DFT results

PBEsol gives Nb₂CSn MAX phase a volume per atom of 16 Å3/atom.

PBEsol predicts that Sn₂SrP₂ (No. 164) (remark: without LO-TO splitting) has a highest-frequency Γ mode without LO–TO splitting of 252 cm^-1.

In the lab, PbS (Fm-3m) shows a volume of 25.98 Å³/atom (200 K, diffraction). r²SCAN+SOC gives PbS (No. 194) a volume per atom of 27 Å3/atom.

Experiment gives BAs (F-43m) a smallest direct gap of 4.12 eV (298 K, ellipsometry). revPBE predicts that cubic BAs has a calculated minimum vertical band gap of 3.287 eV.